Compound & Space group & expt. & Method & Volume per atom [Å^3/atom] \\
\hline
CuHf4S8 & F-43m & - & DFT (r2SCAN) & 21 \\
Y2Ir2Zn & Immm & - & revTPSS & 20 \\
La4N2F & R-3m & - & DFT (PBEsol) & 21 \\
Zr2Si & I4/mcm & volume 19.39 Å³/atom (diffraction) & DFT (r2SCAN) & 19 \\
Hf2GaC & R-3m & - & DFT (r2SCAN) & 16 \\
V3O7 & P21/c & - & r2SCAN+D4 & 15 \\
LiCaMgAl2SbTe4 & P1 & - & r2SCAN+rVV10 & 33 \\
Zn2GaPN4 & I-4 & - & r2SCAN+rVV10 & 11 \\
CdHf2Zr2N3 & P6_3/mmc & - & DFT (r2SCAN) & 14 \\
Ca16Hf15TeO48 & P-1 & - & DFT (PBEsol) & 13 \\
Ti8C7 & P-3m1 & - & DFT (r2SCAN) & 11 \\
V3C2 & R-3c & - & DFT (PBEsol) & 10 \\